| formula | symmetry | system | lab value | method | result |
|---|---|---|---|---|---|
| ordered Sc0.5Al0.5N | P4/mmm | under biaxial strain of -0.8% in the (100) plane | - | RPBE | calculated smallest direct gap 0.677 eV |
| nickel thiophosphate | C2/m | under biaxial strain of +0.5% in the (001) plane | unstrained NiPS3 (C2/m): band gap 1.6 eV; unstrained NiPS3 (monoclinic layered honeycomb, C2/m): ordered moment 1.05 μB (for Ni, quoted from earlier experiment) | HSE06 | calculated smallest direct gap 2.981 eV; largest spin moment on one atom 1.502 μB |